Formula	Symmetry	Method	Bulk modulus [GPa]	experiment
indium monophosphide	R-3m, rhombohedral	PET-MAD-S 1.6+D3(BJ) (machine-learned potential)	63	InP (F-43m): bulk modulus = 71 GPa (from measured elastic constants)
MoMnCS	P-6m2, hexagonal	MACE-MPA-0 (machine-learned potential)	123	-
rutile titanium(IV) oxide	-	GFN1-xTB (tight binding)	145	bulk modulus = 222 GPa (rutile, 298 K)
lutetium hexaboride	Pm-3m, cubic	PBE	172	-
ordered Ga₀.₂Al₀.₈P	Imm2, orthorhombic	LDA	89	-
Cd₄Be₃SeTe₆	Cm, monoclinic	PET-MAD-S 1.6 (machine-learned potential)	45	-
ordered In₀.₅Al₀.₅Bi	F-43m, cubic	MACE-MPA-0+D3(BJ) (machine-learned potential)	41	-
HgCd₂SeTe₂	I-4m2, tetragonal	r2SCAN	44	-